NaLi2F3 (Immm), at 4.5 GPa
functional: PBE0@PBE
calculated band gap: 11.01 eV

CuPt-ordered InAlP2 (R3m), at 1 GPa
functional: HSE06@PBE
calculated band gap: 2.03 eV
measured: Al0.5In0.5P (alloy, F-43m): smallest direct gap = 2.69 eV (film, 5 K)

InB3O6 (C2)
functional: PBEsol
calculated band gap: 3.19 eV

Hf2SnGeO8 (Cmmm)
functional: SCAN
calculated band gap: 2.54 eV

wurtzite cadmium selenide (P6_3mc), relaxed from Cmc2_1
functional: LDA
calculated band gap: 0.63 eV
measured: band gap = 1.75 eV (n-type)

CaCuSe2 (P4/mmm)
functional: PBEsol
calculated band gap: 0.00 eV

LiAg3H4F8 (R-3m), at 6 gigapascals
functional: PBE0@PBE
calculated band gap: 4.61 eV

In2GaP2As (Imm2)
functional: B3PW91
calculated band gap: 1.64 eV

MgZn2O3 (P6_3mc)
functional: r2SCAN
calculated band gap: 1.88 eV
measured: MgZn2O3 (alloy, P63mc): band gap = 3.99 eV (film, optical transmission)

CdCo6Ge6 (P6/mmm)
functional: rSCAN
calculated band gap: 0.00 eV

Li2PbHfSe4 (Pmm2), at 2 gigapascals
functional: HSE06@PBE
calculated band gap: 0.90 eV

Nb3MoO8 (C222), -1.5% uniaxial strain along [001]
functional: PBEsol
calculated band gap: 0.00 eV

Ge3Si7 (Cm), +1% biaxial strain in the (100) plane
functional: PBE0@PBE
calculated band gap: 1.58 eV
measured: Si0.70Ge0.30 (alloy, amorphous): optical gap = 1.5 eV (film, hydrogenated amorphous alloy)

tetragonal strontium stannate (I4/mcm)
functional: AM05
calculated band gap: 1.91 eV
measured: SrSnO3 (Pnma): band gap = 4.0 eV (approximate value)

zinc-blende tin carbide
functional: HSE03
calculated band gap: 1.38 eV

ordered Ga0.75Al0.25As (Pmm2), +1% axial strain in the [100] direction
functional: PBEsol
calculated band gap: 0.68 eV
measured: Ga0.75Al0.25As (alloy, F-43m): band gap = 1.81 eV (film, 300 K, direct, reflectivity)